As6 Ga4 In3 N1 (Cm) | r²SCAN | formation energy: -0.34 eV per atom
N2 Te1 Zr2 (P6_3/mmc), at p = 10 GPa | r²SCAN-L | density of states within about 0.2 eV of the Fermi level: 0.068 states/eV per atom
Ca1 Pb2 S3 (P-3m1) | LDA | elastic constant C13: 49.83 GPa | elastic constant C33: 101.4 GPa | elastic constant C44: 54.95 GPa | Poisson's ratio (Hill average): 0.260 | longitudinal speed of sound in a polycrystal: 4.263 km/s | transverse speed of sound in a polycrystal: 2.427 km/s
Al2 Bi1 Li1 O6 (R3) | r²SCAN+D3(BJ) | computed band gap: 1.66 eV
pyrite FeS2 | PBEsol | lowest optical phonon at the zone centre (negative if imaginary): 222.2 cm⁻¹ | mean lattice thermal conductivity at 300 K: 49.35 W/(m K) | mean lattice thermal conductivity at 300 K with a single isotope of each element: 53.42 W/(m K) [experiment: thermal conductivity 37.9 W/(m K) (pyrite, 273 K)]
As1 F6 Rh1 (R-3) | SevenNet-0 (machine-learned potential) | formation energy: -1.71 eV per atom
full-Heusler FeCo2Ga, +0.8% (001) biaxial strain | mBEEF | volume: 11.4 Å³ per atom [experiment: unstrained FeCo2Ga (Fm-3m): volume 11.80 Å³/atom (diffraction)]
Heusler VRu2Si, at p = 7.5 GPa | LDA (remark: not the ground state) | lowest optical phonon at the zone centre (negative if imaginary): 241.8 cm⁻¹
N2 Sc1 Y1 (P4mm) | r²SCAN | hole mass (harmonic mean over directions): 0.369 m_e
Al1 Ca1 Ga1 S4 (P4/nbm) | r²SCAN | lowest optical phonon at the zone centre (negative if imaginary): 84.44 cm⁻¹
Bi1 Ca3 N1 (P6_3/mmc) | HSE06 (remark: without LO-TO splitting) | highest zone-center phonon frequency: 603 cm⁻¹
Ba1 K1 Sb1 (P4/nmm) | r²SCAN | mean electron effective mass: 0.29 electron masses
Ga1 Pd1 V1 (P-62m) | LDA | density of states within about 0.2 eV of the Fermi level: 1.213 states/eV per atom | spin polarisation near the Fermi level: 11.64 % | largest spin moment on one atom: 0.198 μB
H1 Li1 Se1 (Ama2) | LDA | formation energy: -0.69 eV per atom
SnGeMo2O8 (Imm2) | PBEsol (remark: not the ground state) | energy of mixing from SnMoO4 and GeMoO4 in the I41md structure: 6.767 meV/atom | Poisson's ratio (Hill average): 0.303 | longitudinal speed of sound in a polycrystal: 7.452 km/s | transverse speed of sound in a polycrystal: 3.960 km/s | elastic Debye temperature: 591.4 K
As1 In6 P5 (Pmm2) | LDA | volume: 25.2 Å³ per atom